- tetragonal ordered Sr1.5Ca0.5PbTiO6 [P-4]: DFT-PBEsol calculated density 6.443 g/cm3, average nearest-neighbor distance 2.084 Å, cell parameter a 5.622 Å, c lattice constant 8.195 Å, mean nearest-neighbour (NN) distance of strontium for a coordination number of 8 2.685 Å, mean nearest-neighbour (NN) distance of calcium for a coordination number of 8 2.634 Å
- orthorhombic ordered Zr0.5Ti0.5O2 [Pmn21]: DFT-HSE06 calculated energy gap 4.94 eV [experimental value: Zr0.5Ti0.5O2 (alloy, Pbcn): band gap 3.65 eV (diffuse reflectance at room temperature)]
- Y2Ni2Ge, (100) surface slab, approximately 8 Å thick, indexed in the ordered unit cell, with Cu on the outermost Ni sites: DFT (LDA) WF 3.94 eV
- tetragonal ordered Hf0.75Zr0.25O2 [I-42m]: DFT-PBE static ε_r 149.0
- IrGe [Pnma], (001) surface, 9.4 Å film: rev-vdW-DF2 WF 4.74 eV
- monoclinic ordered W0.5Mo0.5S0.5Te0.5Se [Pm]: DFT-HSE06 calculated energy gap 1.20 eV
- Ni4SnSi3 [Pmm2]: WC volume per atom 12.7 Å³/atom
- trigonal K2As2SnS6 [P-3], neutral As monovacancy, 33-atom supercell, referenced to the pure elements: TPSS (remark: doubtful: it includes the strain energy of another functional's geometry) formation energy E_f 1.59 eV
- fluorite-type NiSi2(111) slab, film thickness 6.2 Å: DFT-PBE WF 4.52 eV [experimental value: NiSi2 (Fm-3m): work function 5.03 eV]
- In2PAs [P-4m2], neutral P vacancy, 32-atom cell, from the pure elements: revPBE+D3(BJ) (remark: doubtful: it includes the strain energy of another functional's geometry) formation energy E_f 2.60 eV
- monoclinic Li2FeCoO4 [C2/m]: MACE-MPA-0 (machine-learned potential) wavenumber of the lowest-lying optical phonon at the Brillouin zone centre (negative if imaginary) 149.2 cm^-1
- SiGe3P4Br4 [C2]: PET-MAD-S 1.6 (machine-learned potential) (remark: doubtful: it includes the strain energy of another functional's geometry) ΔE_f 0.02 eV atom⁻¹
- trigonal Cu2Al3 [P-3m1]: DFT (LDA) volume per atom 14.1 Å³/atom
- hexagonal InTe [P63/mmc], 2D sheet, number of layers: 1: r2SCAN+rVV10 electron affinity χ 3.74 eV
- chalcopyrite AgInS2, Zn at the Ag position, substituted fraction x = 1/8: PBE+D3(BJ) calculated largest energy gap near the Fermi level 0.516 eV, calculated HOMO-LUMO gap 0.000 eV [experimental value: undoped AgInS2 (chalcopyrite, I-42d): band gap 1.9 eV (direct, at unspecified low temperature, electroreflectance)]
- Ga4AsBi3 [Amm2], Se substituting for As, 1 in 4: DFT-PBE near-Fermi-level density of states (DOS, window half-width ≈ 0.4 eV) 0.170 states/eV per atom